Crystal & Space group & System & Functional & Remark & Result & measured \\
\hline
Pb₂BO₃Br & #150 & - & DFT-r2SCAN & - & lattice parameter a 4.996 Å; c-axis length 6.767 Å; crystallographic density Dx 6.279 g/cc; nearest-neighbor distance averaged over all atoms 1.934 Å & a = 4.96, c = 6.733 Å \\
Ir₂As₂TeSe & #4 & - & vdW-DF2 & - & energy of mixing ΔE_mix (reference states: IrAsTe and IrAsSe, both in space group P213) 19.01 meV atom⁻¹ & - \\
HgK₂Se & #225 & - & SevenNet-0 (machine-learned potential) & - & bulk modulus 19 GPa & - \\
CrNbN & #129 & uniaxial strain ∥ [001]: +2%, transverse dimensions constant & DFT-HSE06 & - & electronic density of states near the Fermi level (within about 0.2 eV) 0.297 states/eV per atom; total energy per atom referenced to zero strain 6.772 meV atom⁻¹; tension-positive uniaxial stress 9.471 GPa & - \\
Rb2BaThTe4 & P2/m & - & DFT-PBEsol & - & transverse sound velocity vt of the polycrystalline aggregate 1.580 km s⁻¹; Debye temperature from elastic constants 151.4 K & - \\
Mg3Mn3Se4Te2 & P3m1 & - & mTASK & not the ground state & maximum spin magnetic moment on a single atom 4.637 μB & - \\
rubidium hexafluorotantalate(V) & #225 & uniaxially strained by +2% along [111] & GW (G0W0 from r2SCAN) & - & calculated E_gap 11.4 eV & - \\
Ag2Al2SSe3 & C2 & +3.6% uniaxial strain along [100], other dimensions held & r2SCAN+rVV10 & - & total energy per atom referenced to zero strain 8.023 meV atom⁻¹; tension-positive uniaxial stress 3.043 GPa & - \\
CdY₄La & #123 & - & DFT-HSE06 & - & elastic stiffness constant C33 51.20 GPa; elastic stiffness constant C44 36.54 GPa; Poisson's ratio from the Hill-averaged bulk and shear moduli 0.242; vL (polycrystal) 3.711 km s⁻¹; transverse sound velocity vt of the polycrystalline aggregate 2.165 km s⁻¹; Debye temperature from elastic constants 224.5 K & - \\
SnVTa & #74 & - & DFT-r2SCAN & - & enthalpy of formation 0.1 eV/atom & - \\
HgNaCsS₂ & #119 & - & TPSS & - & calculated E_gap 1.0 eV & - \\
HfSeH₂ & #31 & uniaxially strained by -1% along [100] & DFT-HSE06 & - & V/N 12 A^3/atom & - \\